Calculations on TiMoSi (space group F-43m) with r2SCAN yield a density of 5.399 g/cm³, a mean distance to the nearest neighbour of 2.580 Å, a lattice constant a of 5.958 Å and a mean distance from the Si site to its 4 nearest neighbours of 2.580 Å. With r2SCAN, we obtain for TaW3 (space group Ama2) a density of 18.24 g/cm³, a mean distance to the nearest neighbour of 2.624 Å, a lattice constant a of 5.104 Å, a lattice constant b of 7.227 Å, a lattice constant c of 7.229 Å and a mean distance from the Ta site to its 14 nearest neighbours of 2.968 Å. With PBE, we obtain for GdBiV<sub>2</sub>O<sub>8</sub> (space group I-4m2, tetragonal) a density of 5.721 g/cm³, a mean distance to the nearest neighbour of 1.836 Å, a lattice constant a of 7.342 Å, a lattice constant c of 6.420 Å and a mean distance from the Bi site to its 8 nearest neighbours of 2.462 Å. With PBE+D3(BJ), we obtain for TiMoSSe<sub>3</sub> (space group P3m1, trigonal) a density of 5.816 g/cm³, a mean distance to the nearest neighbour of 2.497 Å, a lattice constant a of 3.316 Å, a lattice constant c of 12.38 Å and a mean distance from the Ti site to its 6 nearest neighbours of 2.528 Å. Calculations on CsLiBi2O6 (space group R3) with PBEsol yield a density of 7.309 g/cm³, a mean distance to the nearest neighbour of 2.175 Å, a lattice constant a of 5.872 Å, a lattice constant c of 14.93 Å and a mean distance from the Cs site to its 3 nearest neighbours of 2.809 Å. In the lab, SrZrO3 (Pnma) shows a density of 5.48 g/cm³. Calculations on SrZrO3 (space group P4mm) with PBE yield a density of 5.145 g/cm³, a mean distance to the nearest neighbour of 2.187 Å, a lattice constant a of 4.162 Å, a lattice constant c of 4.227 Å and a shortest distance from Zr to another atom of 2.024 Å. Calculations on YCoS<sub>3</sub> (space group Pm-3m, cubic) with PBEsol yield a density of 4.742 g/cm³, a mean distance to the nearest neighbour of 2.385 Å, a lattice constant a of 4.405 Å and a mean distance from the Co site to its 6 nearest neighbours of 2.202 Å. With r²SCAN+rVV10, we obtain for InBNP (space group Amm2, orthorhombic) a density of 4.179 g/cm³, a mean distance to the nearest neighbour of 1.902 Å, a lattice constant a of 5.694 Å, a lattice constant b of 3.289 Å, a lattice constant c of 21.72 Å and a mean distance from the In site to its first shell of neighbours of 2.016 Å. Calculations on Nb<sub>6</sub>CN<sub>2</sub> (space group P-31m, trigonal) (P-31m order with 33% unlike pairs) with PBEsol yield a density of 8.271 g/cm³, a mean distance to the nearest neighbour of 2.151 Å, a lattice constant a of 5.301 Å and a lattice constant c of 9.857 Å. With PBE, we obtain for Cs4AlNbBr12 (space group R-3m) a density of 3.799 g/cm³, a mean distance to the nearest neighbour of 2.788 Å, a lattice constant a of 7.906 Å, a lattice constant c of 39.02 Å and a mean distance from the Al site to its 6 nearest neighbours of 2.552 Å. Calculations on KBiCrO<sub>3</sub> (space group Imm2, orthorhombic) with PBEsol yield a density of 6.569 g/cm³, a mean distance to the nearest neighbour of 2.046 Å, a lattice constant a of 3.688 Å, a lattice constant b of 3.848 Å, a lattice constant c of 12.40 Å and a mean distance from the Bi site to its 7 nearest neighbours of 2.621 Å. With PBE+D3(BJ), we obtain for ScB<sub>7</sub>N<sub>8</sub> (space group Imm2, orthorhombic) a density of 2.505 g/cm³, a mean distance to the nearest neighbour of 1.496 Å, a lattice constant a of 2.605 Å, a lattice constant b of 25.36 Å, a lattice constant c of 4.670 Å and a mean distance from the Sc site to its 3 nearest neighbours of 1.742 Å. Calculations on CoMn (space group Pmmn, orthorhombic) with PBEsol yield a density of 9.382 g/cm³, a mean distance to the nearest neighbour of 2.401 Å, a lattice constant a of 2.401 Å, a lattice constant b of 3.451 Å, a lattice constant c of 4.865 Å and a mean distance from the Mn site to its 8 nearest neighbours of 2.411 Å. In the lab, LuMn6Sn6 (P6/mmm) shows a = 5.507, c = 8.994 Å. With PBEsol, we obtain for kagome LuMn6Sn6 (space group P6/mmm) a density of 9.233 g/cm³, a mean distance to the nearest neighbour of 2.716 Å, a lattice constant a of 5.353 Å, a lattice constant c of 8.818 Å and a mean distance from the Mn site to its 10 nearest neighbours of 2.703 Å. With PBE, we obtain for Mn<sub>2</sub>Rh<sub>2</sub>SbAs<sub>3</sub> (space group Pm, monoclinic) a density of 8.645 g/cm³, a mean distance to the nearest neighbour of 2.431 Å, a lattice constant a of 6.317 Å, a lattice constant b of 3.582 Å, a lattice constant c of 11.24 Å and a β of the conventional cell of 90.50 °. Experiment gives InSe (rhombohedral, R3m) a density of 5.53 g/cm³. Calculations on InSe (space group F-43m) with PBE+D3(BJ) yield a density of 4.679 g/cm³, a mean distance to the nearest neighbour of 2.816 Å, a lattice constant a of 6.504 Å and a shortest distance from In to another atom of 2.816 Å. With rev-vdW-DF2, we obtain for AlBNAs (space group P3m1, trigonal) a density of 3.748 g/cm³, a mean distance to the nearest neighbour of 2.088 Å, a lattice constant a of 2.647 Å, a lattice constant c of 9.252 Å and a mean distance from the As site to its 9 nearest neighbours of 2.710 Å. Calculations on ordered CdS<sub>0.5</sub>Se<sub>0.5</sub> (space group P3m1, trigonal) with PBE yield a density of 4.992 g/cm³, a mean distance to the nearest neighbour of 2.600 Å, a lattice constant a of 4.291 Å, a lattice constant c of 7.007 Å and a mean distance from the Cd site to its 4 nearest neighbours of 2.629 Å. With PBE, we obtain for Mg<sub>3</sub>B<sub>2</sub>Se<sub>6</sub> (space group Pnnm, orthorhombic) a density of 3.907 g/cm³, a mean distance to the nearest neighbour of 2.176 Å, a lattice constant a of 5.980 Å, a lattice constant b of 7.201 Å, a lattice constant c of 11.22 Å and a mean distance from the Se site to its first shell of neighbours of 1.980 Å. Calculations on Ni4N (space group P-43m) (+1% biaxial strain in the (001) plane) with PBEsol yield a density of 8.004 g/cm³, a mean distance to the nearest neighbour of 1.735 Å, a shortest distance from N to its first shell of neighbours of 1.735 Å, a longest distance from N to its first shell of neighbours of 1.735 Å and a strain normal to the (001) plane of -1.913 %. Calculations on Zn<sub>2</sub>HgS<sub>2</sub>Te (space group P3m1, trigonal) with PBEsol yield a density of 6.081 g/cm³, a mean distance to the nearest neighbour of 2.431 Å, a lattice constant a of 4.019 Å, a lattice constant c of 10.21 Å and a mean distance from the Zn site to its 4 nearest neighbours of 2.427 Å. Calculations on SnCd<sub>3</sub>Se<sub>3</sub>Te (space group Pmmm, orthorhombic) with rev-vdW-DF2 yield a density of 6.681 g/cm³, a mean distance to the nearest neighbour of 2.827 Å, a lattice constant a of 4.183 Å, a lattice constant b of 4.219 Å, a lattice constant c of 11.56 Å and a mean distance from the Cd site to its 3 nearest neighbours of 2.886 Å. Calculations on TaSn<sub>3</sub>S<sub>7</sub>Se (space group P3m1, trigonal) with r²SCAN+rVV10 yield a density of 5.130 g/cm³, a mean distance to the nearest neighbour of 2.557 Å, a lattice constant a of 3.611 Å, a lattice constant c of 24.09 Å and a mean distance from the Ta site to its 6 nearest neighbours of 2.519 Å. Measurements on CdS (P63mc) find a density of 4.82 g/cm³ (greenockite, hexagonal) and a = 4.14, c = 6.71 Å (hexagonal). With PBEsol, we obtain for wurtzite cadmium sulphide (space group P6<sub>3</sub>mc, hexagonal) a density of 4.832 g/cm³, a mean distance to the nearest neighbour of 2.525 Å, a lattice constant a of 4.130 Å, a lattice constant c of 6.722 Å and a mean distance from the S site to its 4 nearest neighbours of 2.526 Å.